First-principles data

LDA predicts that PbSnS2 (R3m) (remark: without LO-TO splitting) has an ω_max(Γ) of 240 cm^-1. Stillinger-Weber (force field) predicts that ordered Cd₀.₇₅Zn₀.₂₅Se (R3m) (under an applied pressure of 4 GPa) (remark: without LO-TO splitting) has an ω_max(Γ) of 332 cm^-1. PBEsol gives stannite-type Cu₂SiTe₄Zn (uniaxial [110] strain of +1.5%, laterally clamped) (remark: without LO-TO splitting) an ω_max(Γ) of 338 cm^-1. PBEsol predicts that AlCoSi (P2₁/m) (under an applied pressure of 3 GPa) (remark: without LO-TO splitting) has an ω_max(Γ) of 473 cm^-1. r²SCAN predicts that In3AlPAs3 (R3m) (-1.5% uniaxial strain along [1-100]) (remark: without LO-TO splitting) has an ω_max(Γ) of 365 cm^-1. PBEsol predicts that BaMgMoO₆Sr (F-43m) (remark: without LO-TO splitting) has an ω_max(Γ) of 803 cm^-1. PBEsol predicts that AlIn₂P₃ (P6₃mc) (remark: without LO-TO splitting) has an ω_max(Γ) of 442 cm^-1. PBEsol predicts that Al₂Ir₃Mn₃Ta₃Tl (Imm2) (-2.25% biaxial strain parallel to (001)) (remark: without LO-TO splitting) has an ω_max(Γ) of 340 cm^-1. r²SCAN gives Pd₆SnTa (P4/mmm) (remark: without LO-TO splitting) an ω_max(Γ) of 211 cm^-1. SevenNet-l3i5 (machine-learned potential) gives Ni₂Si₂Zr (I4/mmm) (remark: without LO-TO splitting) an ω_max(Γ) of 484 cm^-1. r²SCAN predicts that MgNi3Ag2 (P-3m1) (remark: without LO-TO splitting) has an ω_max(Γ) of 289 cm^-1. LDA gives BrCl₂P (P1) (in the unit cell of AsCl₂Br) (remark: without LO-TO splitting) an ω_max(Γ) of 447 cm^-1. PET-OMat-S (machine-learned potential) predicts that CdHg₃Mg₂Sc₆ (Cmmm) (remark: without LO-TO splitting) has an ω_max(Γ) of 266 cm^-1. PET-OMat-S (machine-learned potential) gives Ga₇Hg (Fm-3m) (remark: without LO-TO splitting) an ω_max(Γ) of 129 cm^-1. rVV10 gives HfZrSnS6 (Cm) (remark: without LO-TO splitting) an ω_max(Γ) of 320 cm^-1. r²SCAN predicts that Cd3ZnTe4 (Pmm2) (remark: without LO-TO splitting) has an ω_max(Γ) of 169 cm^-1. PBEsol gives ordered Ga₀.₂Al₀.₈As₀.₈Sb₀.₂ (I-4m2) (remark: without LO-TO splitting) an ω_max(Γ) of 373 cm^-1. r²SCAN gives NaSbTe₂ (R-3m) (remark: without LO-TO splitting) an ω_max(Γ) of 164 cm^-1. PBEsol gives Ba₂O₅W (Pnma) ([100] axis strained uniaxially by +3.6%) (remark: without LO-TO splitting) an ω_max(Γ) of 826 cm^-1. PBEsol gives ordered In₀.₇₅Al₀.₂₅As₀.₅P₀.₅ (Fmm2) (remark: without LO-TO splitting) an ω_max(Γ) of 392 cm^-1. PBEsol gives C15 NbCr2 (Fd-3m) (-1.2% uniaxial strain along [110]) (remark: without LO-TO splitting) an ω_max(Γ) of 418 cm^-1. SevenNet-0 (machine-learned potential) gives AlHfIrMg (F-43m) (in the unit cell of MgHfIrGa) (remark: without LO-TO splitting) an ω_max(Γ) of 256 cm^-1. r2SCAN+D3(BJ) gives H₃IO (R3m) (in the unit cell of H₃OBr) (remark: without LO-TO splitting) an ω_max(Γ) of 2933 cm^-1. PBEsol gives Mg2PtO4 (Imma) (remark: without LO-TO splitting) an ω_max(Γ) of 636 cm^-1. HSE06 predicts that InPt₂Sc (P4/mmm) (remark: without LO-TO splitting) has an ω_max(Γ) of 298 cm^-1. GAM predicts that AgCs₅O₂Te (P4/mmm) (remark: without LO-TO splitting) has an ω_max(Γ) of 427 cm^-1. HSE06 predicts that Hg₂MgS₃ (Cc) ([010] axis strained uniaxially by +1.2%) (remark: without LO-TO splitting) has an ω_max(Γ) of 339 cm^-1. PBEsol gives MgCd4Se5 (I-4m2) (remark: without LO-TO splitting) an ω_max(Γ) of 295 cm^-1. r²SCAN gives monoclinic barium bismuthate (C2/m) (+1% biaxial strain parallel to (001)) (remark: without LO-TO splitting) an ω_max(Γ) of 505 cm^-1. Experiment gives unstrained BaBiO3 (monoclinic distorted perovskite, C2/m) a highest zone-centre phonon of 570 cm⁻¹ (Raman scattering). PBEsol predicts that BiNbRu (F-43m) (remark: without LO-TO splitting) has an ω_max(Γ) of 212 cm^-1. MACE-MPA-0 (machine-learned potential) gives ordered Sn₀.₅Ge₀.₅Se₀.₅Te₀.₅ (P4mm) (remark: without LO-TO splitting) an ω_max(Γ) of 161 cm^-1. HSE06 predicts that IrTi₃ (Fm-3m) (remark: without LO-TO splitting) has an ω_max(Γ) of 217 cm^-1.